Tb4FeCr3O12 [P21/c] / r2SCAN+rVV10 / volume 11.0 Å³ per atom
2H-molybdenum(IV) telluride [P6<sub>3</sub>/mmc] / vdW-DF3-opt2 / volume 25.2 Å³ per atom [measured: volume = 24.96 Å³/atom (diffraction)]
cubic Pb1 Pt1 Zr6 [Pm-3] / r2SCAN meta-GGA / volume 21.4 Å³ per atom
monoclinic Ba2 O9 V3 [P2<sub>1</sub>] / r2SCAN+U / volume 14.9 Å³ per atom [measured: volume = 14.70 Å³/atom (diffraction)]
Sr2AgInAsPH2 [R3m] / r2SCAN meta-GGA / volume 22.0 Å³ per atom
TiZn2Al [P4/mmm] / r2SCAN meta-GGA / volume 14.8 Å³ per atom
tetragonal As2 Ge4 Hg1 Si1 Sn2 [I-4m2] / r2SCAN meta-GGA / volume 25.9 Å³ per atom
cubic O7 W2 Zr2 [Fd-3m] / r2SCAN+U / volume 11.6 Å³ per atom
monoclinic Cu4 O4 Rb1 Tl3 [Cm] / r2SCAN+U / volume 19.7 Å³ per atom
rock-salt europous oxide / r2SCAN meta-GGA / volume 16.1 Å³ per atom [measured: volume = 17.01 Å³/atom (diffraction)]
Ba7O6 [R-3] / r2SCAN+rVV10 / volume 22.9 Å³ per atom
tetragonal B4 V3 [P-4m2] / r2SCAN meta-GGA / volume 8.4 Å³ per atom [measured: B4 V3 (Immm): volume = 8.52 Å³/atom (diffraction)]
CsMgF3 [Pm-3m] / HSE06 hybrid DFT / volume 14.9 Å³ per atom
monoclinic calcium metavanadate (CaV<sub>2</sub>O<sub>6</sub>) [C2/m] / r2SCAN meta-GGA / volume 14.2 Å³ per atom
trigonal Bi6 Sn4 Te5 [P-3m1] / r2SCAN+rVV10 / volume 33.2 Å³ per atom
Mg2HgTe3 [P3m1] / r2SCAN+rVV10 / volume 33.9 Å³ per atom
Sn3TaO8 [Immm] / r2SCAN meta-GGA / volume 12.2 Å³ per atom
tetragonal strontium dioxide (SrO<sub>2</sub>) [I4/mmm] / rev-vdW-DF2 / volume 14.0 Å³ per atom [measured: volume = 13.76 Å³/atom (diffraction)]
orthorhombic Ge2 Se1 [Cmmm] / HSE06 hybrid DFT / volume 26.6 Å³ per atom
orthorhombic Al1 C1 N1 Si1 [Pmc2<sub>1</sub>] / r2SCAN meta-GGA / volume 10.4 Å³ per atom
tetragonal Ag1 I1 Mo1 O6 [P-42<sub>1</sub>m] / r2SCAN+rVV10 / volume 14.2 Å³ per atom
HgGa2S2 [R-3m] / r2SCAN+rVV10 / volume 23.0 Å³ per atom
hexagonal Cu2 Ge1 Mg1 [P6<sub>3</sub>/mmc] / r2SCAN meta-GGA / volume 14.7 Å³ per atom
cubic Hg3 Mo1 O6 [Ia-3] / r2SCAN+U / volume 15.6 Å³ per atom
orthorhombic Cu3 O4 Ta1 [Cmmm] / r2SCAN meta-GGA / volume 14.0 Å³ per atom
tetragonal As1 Ta2 [P4/nmm] / r2SCAN+rVV10 / volume 17.5 Å³ per atom
cubic As1 In1 Nb6 [F4<sub>1</sub>32] / r2SCAN+rVV10 / volume 17.7 Å³ per atom
hexagonal B4 Hf3 Se1 [P-6m2] / r2SCAN meta-GGA / volume 12.0 Å³ per atom
CdAs2Cl2 [R-3m] / rev-vdW-DF2 / volume 25.5 Å³ per atom
tetragonal Al5 Cu1 Re8 [P4/nmm] / r2SCAN meta-GGA / volume 14.0 Å³ per atom
trigonal Ca1 Li2 O1 [P3m1], no spin / r2SCAN meta-GGA / volume 19.0 Å³ per atom
cubic iron mononitride (FeN) [F-43m] / r2SCAN meta-GGA / volume 11.0 Å³ per atom [measured: volume = 9.99 Å³/atom (diffraction)]